- Mg1 Pt7 Si2 in I4/mmm, tetragonal: r2SCAN volume 15.4 Å³ per atom
- Ga1 La4 Pd3 in Pmm2, orthorhombic: r2SCAN volume 26.3 Å³ per atom
- Li1 S3 Te1 Tl1 in Cmcm, orthorhombic: r2SCAN volume 23.2 Å³ per atom
- Ag3 Ga4 Mg4 in C2/m, monoclinic: r2SCAN volume 18.1 Å³ per atom
- TiNb3(PO4)6 in P1: r²SCAN+U volume 14.3 Å³ per atom
- H1 I6 Np1 in C2/m, monoclinic: r²SCAN+rVV10 volume 39.0 Å³ per atom
- F4 La2 Se1 in P42/mnm, tetragonal: r2SCAN volume 16.7 Å³ per atom
- Au2 Ga1 Y1 in P63/mmc, hexagonal: r2SCAN volume 20.2 Å³ per atom
- Br1 In1 O4 Sb2 in P4/mmm, tetragonal: r2SCAN volume 15.8 Å³ per atom
- Bi2 Cd1 Ge1 in I-42d, tetragonal: r²SCAN+rVV10 volume 34.2 Å³ per atom
- YTe5 in Cmcm: r²SCAN+rVV10 volume 35.9 Å³ per atom
- Cs1 In1 Mn1 Te3 in C2/c, monoclinic: r²SCAN+rVV10 volume 38.7 Å³ per atom [measured: volume = 38.62 Å³/atom (293 K, diffraction)]
- Hf3MnNi12 in P4/mmm: r2SCAN volume 12.3 Å³ per atom
- TlAg2MnCl6 in P1: r²SCAN+U+rVV10 volume 24.6 Å³ per atom
- GdHCl in R-3m: r²SCAN+rVV10 volume 19.1 Å³ per atom
- K4MgF5 in I4/m: r2SCAN volume 19.7 Å³ per atom
- Fe2 Pd1 Pt3 in Fddd, orthorhombic: r2SCAN volume 14.4 Å³ per atom
- Bi2 Sb1 Y3 in P-3m1, trigonal: r²SCAN+rVV10 volume 30.6 Å³ per atom
- Bi2 Cs2 S6 U1 in C2/m, monoclinic: r²SCAN+rVV10 volume 32.1 Å³ per atom
- LaPdBeN in P4/nmm: r2SCAN volume 15.2 Å³ per atom
- Au2 Sr1 Zn5 in Immm, orthorhombic: r2SCAN volume 19.0 Å³ per atom
- Ag1 K1 S3 U1 in P21/m, monoclinic: r²SCAN+rVV10 volume 25.6 Å³ per atom
- MgW4Ir5 in P4/mmm: r2SCAN volume 14.9 Å³ per atom
- Ca8 N2 Ni1 in C2/m, monoclinic: r2SCAN volume 27.3 Å³ per atom
- Ba1 Mn2 Sn2 in I4/mmm, tetragonal: r2SCAN volume 26.6 Å³ per atom
- La2Ni4Ge3P in P-4m2: r2SCAN volume 16.7 Å³ per atom
- B1 Cu2 Pd4 in C2/m, monoclinic: r2SCAN volume 13.2 Å³ per atom
- Mn3Pd12Pt in P4/mmm: r2SCAN volume 14.9 Å³ per atom
- Ge4 Pd6 Sr1 in P-6m2, hexagonal: r2SCAN volume 16.8 Å³ per atom
- ordered Ba0.5Ca0.5Sn in Cmcm, orthorhombic: r2SCAN volume 34.3 Å³ per atom
- Mo1 N2 O1 Sr1 in P1, triclinic: r2SCAN volume 13.1 Å³ per atom
- Ba1 Cs3 F9 Pb2 in P-3m1, trigonal: r2SCAN volume 23.8 Å³ per atom